Computed values

When triclinic RaRhCuH₆ (P1, no. 1) is calculated with r²SCAN, the enthalpy of formation is -0.3 eV/atom.

We ran HSE on monoclinic Y₄InN₅ (C2/m, no. 12) and found that its calculated minimum direct energy gap is 2.19 eV.

We ran r²SCAN on cubic Ti₂Co₃RhIn₂ (Pn3̄m, no. 224) and found that its net magnetic moment μ is 0.0 μ_B/atom.

When tetragonal RuIrSn₆ (P4/n, no. 85) is calculated with r²SCAN, the enthalpy of formation is -0.1 eV/atom.

When a (122)-oriented orthorhombic Sc₂TiMn₃Si₃ surface (Amm2, no. 38) is calculated with r²SCAN, the surface energy per unit area is 1.8 J/m^2.

We ran r2SCAN+U on tetragonal ScCrF₅ (P4/nmm, no. 129) and found that its largest local moment is 3.09 μ_B, its saturation magnetic polarisation J_s is 0.00 T and its energy of the lowest non-ferromagnetic order relative to the ferromagnetic state is -21 meV per magnetic atom.

When orthorhombic SrI₂ (Pnma, no. 62) is calculated with r²SCAN, the average volume per atom is 44 Å³/atom. When it is measured, the volume is 42.38 Å³/atom (diffraction).

When rhombohedral Ca₃Co₂O₅ (R3̄m, no. 166) is calculated with r2SCAN+U (remark: the magnetic order is undecided), the largest local moment is 2.65 μ_B, the saturation magnetic polarisation J_s is 0.00 T and the energy of the lowest non-ferromagnetic order relative to the ferromagnetic state is 0.0 meV per magnetic atom.

We ran r2SCAN+U on Cs4Cu5In2HfF24 (P-1) and found that its enthalpy of formation is -2.7 eV/atom.

When tetragonal PdSnGe (P4/nmm, no. 129) is calculated with r²SCAN, the enthalpy of formation is -0.2 eV/atom.

When tetragonal Zn₃MnVN₄ (P4̄, no. 81) is calculated with r²SCAN, the theoretical density is 5.60 g/cm³, the decomposition energy ΔE_d (compound minus competing phases) is 93 meV per atom, the cohesion energy is 3.93 eV/atom and the density of states at the Fermi level is 0.15 per eV per atom.

When monoclinic CuCo(SCN)₄ (P2/m, no. 10) is calculated with r2SCAN+rVV10, the enthalpy of formation is 0.2 eV/atom.

We ran r²SCAN on AlZr3N5 (Pnma) and found that its calculated minimum direct energy gap is 1.33 eV.

We ran r2SCAN+rVV10 on Ca2SnS4 (P-4) and found that its enthalpy of formation is -1.6 eV/atom.

When rhombohedral Rb₂(NH₂)Cl (R3̄m, no. 166) is calculated with r2SCAN+rVV10, the average volume per atom is 22 Å³/atom.

When Bi2NiO5 (P21/c) is calculated with r2SCAN+U+rVV10, the net magnetic moment μ is 0.0 μ_B/atom.

When tetragonal HgNbSe₃ (P4/nmm, no. 129) is calculated with r2SCAN+rVV10, the average volume per atom is 24 Å³/atom.

When cubic K₄LiBi₁₁Fe₁₂O₃₈ (F4̄3m, no. 216) is calculated with r2SCAN+rVV10, the net magnetization μ₀M with unconstrained spin directions is 0.00 T and the E_FM − E_min (minimum over collinear and non-collinear orders) is 232 meV per magnetic atom.

We ran r2SCAN+rVV10 on trigonal CrNbSe₄ (P3m1, no. 156) and found that its enthalpy of formation is -0.8 eV/atom.

We ran r2SCAN+U on orthorhombic DyV₂O₄ (Fddd, no. 70) (remark: 4f moments left out) and found that its largest local moment is 1.81 μ_B, its saturation magnetic polarisation J_s is 0.00 T and its energy of the lowest non-ferromagnetic order relative to the ferromagnetic state is -78 meV per magnetic atom.

We ran r²SCAN on Ba6MgHf3RuOsO18 (Pm) and found that its enthalpy of formation is -3.0 eV/atom.

When monoclinic CoGeS₃ (Cc, no. 9) (double counting: following, bands: pbesol, kelvin: 600) is calculated with PBEsol+DMFT at 600 K, the DMFT magnetic-ion character of the band-edge states (lesser of the two edge values, 0 if there is no gap or a broad band defines it) is 37 %.

We ran r2SCAN+U on trigonal Ti₅V₁₄O₂₄ (P3̄m1, no. 164) and found that its shear modulus G is 71 GPa and its Young's modulus E is 188 GPa.

When orthorhombic Y₂RuO₇ (Cmcm, no. 63) is calculated with r2SCAN+rVV10, the theoretical density is 4.51 g/cm³, the decomposition energy ΔE_d (compound minus competing phases) is 189 meV per atom, the cohesion energy is 5.77 eV/atom and the density of states at the Fermi level is 0.31 per eV per atom.